DFT results

copper cadmium indium selenide Cu2CdIn2Se5 [Cm]
functional: HSE06 hybrid DFT
calculated smallest direct gap: 0.625 eV
hole mass (harmonic mean over directions): 0.273 m_e

C14H24Sn2 [C2/m]
functional: MVS
calculated smallest direct gap: 5.162 eV

SnSb4Te7 [P-3m1]
functional: r²SCAN+rVV10
calculated smallest direct gap: 0.289 eV

MgCd5SeTe5 [P3m1]
functional: WC
calculated smallest direct gap: 0.626 eV

C2H6Zn [P21/c]
functional: HSE06+D3
calculated smallest direct gap: 5.761 eV

La4SeS3O4 [Cm]
functional: PBEsol+D3(BJ)
calculated smallest direct gap: 1.705 eV

lead tin sulfide Pb3SnS4 [Cmmm], P = 1.5 GPa
functional: PBE0
remark: doubtful: the run may have ended in a false, metastable or unconverged electronic or spin state
calculated smallest direct gap: 0.507 eV

Sr-Ca-Bi compound Sr2CaBi2 [Cmc21], (001)-plane biaxial strain: +3%, cell clamped out of plane
functional: TASK
calculated smallest direct gap: 1.365 eV

MgGaScSe2STe [P1], on the lattice of MgGaAlSe2STe
functional: HSE06 hybrid DFT
calculated smallest direct gap: 2.758 eV
hole mass (harmonic mean over directions): 1.260 m_e

Ag2HgGeS2Se2 [Fmm2]
functional: GW (G0W0@r²SCAN)
calculated smallest direct gap: 0.691 eV

hafnium titanium sulfide Hf3TiS8, 2D sheet, isotropic in-plane strain of +3%
functional: TM
calculated smallest direct gap: 1.042 eV

OCl2 [I41/amd], P = 2 GPa
functional: HSE06+D3
calculated smallest direct gap: 3.064 eV

V4Fe2NiPtSn4 [I-4], keeping the Nb4Fe2NiPtSn4 lattice
functional: r2SCAN meta-GGA
calculated smallest direct gap: 0.678 eV

Sr3SiO [Imma], +0.5% biaxial strain in the (100) plane
functional: HSE06 hybrid DFT
calculated smallest direct gap: 0.623 eV
energy relative to the unstrained cell: 0.396 meV/atom
mean in-plane stress, positive in tension: 0.583 GPa
observed: Sr3SiO (Pnma): optical gap = 0.84 eV (from a Tauc plot for a direct gap, at room temperature, by diffuse reflectance, on a pressed powder)

sodium lithium yttrium phosphide NaLi2YP2 [P-3m1], keeping the NaLi2AcP2 lattice
functional: HSE06 hybrid DFT
calculated smallest direct gap: 2.071 eV

lanthanum scandium gallium nitride La2Sc3GaN6 [Pm], keeping the Y2Sc3GaN6 lattice
functional: HSE06 hybrid DFT
calculated smallest direct gap: 0.792 eV

MgBe3S3Se [Pmm2], keeping the CdBe3S3Se lattice
functional: HSE06 hybrid DFT
calculated smallest direct gap: 3.852 eV

beryllium silver tin selenide BeAg2SnSe4 [I-42m], (001)-plane biaxial strain: +2%, cell clamped out of plane
functional: HSE06 hybrid DFT
calculated smallest direct gap: 0.669 eV

magnesium nickel oxide Mg5Ni3O8 [R-3m], magnetic moments in a 120° arrangement
functional: HSE06 hybrid DFT
calculated smallest direct gap: 5.097 eV
largest spin moment on one atom: 1.708 μB
energy relative to the parallel start: 9.490 meV per Ni atom

InGa6As6Sb [R3m], at 4 GPa
functional: HSE06 hybrid DFT
calculated smallest direct gap: 0.664 eV

Rb-Ca-Mg-Bi compound Rb2CaMgBi2 [P-4m2]
functional: LDA (VWN)
calculated smallest direct gap: 0.472 eV

bismuth selenide BiSe2 [C2/m], ε_biax = -0.75% in the (001) plane
functional: r²SCAN+D3(BJ)
calculated smallest direct gap: 1.038 eV

Sb2SO5 [Cm], at 5 GPa
functional: HLE17
calculated smallest direct gap: 3.525 eV

Sn2SeTe, 2D sheet, isotropic in-plane strain of +2%
functional: HSE12s
calculated smallest direct gap: 1.383 eV
hole mass (harmonic mean over directions): 0.289 m_e

y-Y2Si2O7, [001], [010] shear strain component = +2.25%
functional: HSE06 hybrid DFT
calculated smallest direct gap: 7.177 eV

double perovskite Ba2YSbO6, [110], [001] shear strain component = +4.5%
functional: r²SCAN0
calculated smallest direct gap: 6.947 eV

tin platinum selenide SnPtSe4 [Imma]
functional: HSE12s
calculated smallest direct gap: 1.067 eV

C4Cl4S3 [P-1], (001)-plane biaxial strain: +1.5%, cell clamped out of plane
functional: PBE0
calculated smallest direct gap: 4.056 eV

HfPt2S2Se4 [P-3m1], on the lattice of TiPt2S2Se4
functional: HSE06+D3(BJ)
calculated smallest direct gap: 1.138 eV

Mg3Hg4Se2Te5 [R3m]
functional: HSE06 hybrid DFT
calculated smallest direct gap: 0.570 eV

β-TeO2, ε_biax = -1.5% in the (001) plane
functional: HSE06+D3
calculated smallest direct gap: 3.403 eV
energy relative to the unstrained cell: 2.186 meV/atom
mean in-plane stress, positive in tension: -1.288 GPa
observed: unstrained TeO2 (Pbca): optical gap = 3.7 eV (optical absorption)

Ag2HgGeTe4 [Pmn21]
functional: HSE12s
calculated smallest direct gap: 0.367 eV